PdSbTe (No. 156) by r2SCAN => volume per atom 25 Å³/atom; vs lab value: PdSbTe (P213): volume 23.27 Å³/atom (diffraction)
Th7Os3 (P63mc) by r2SCAN => volume per atom 28 Å³/atom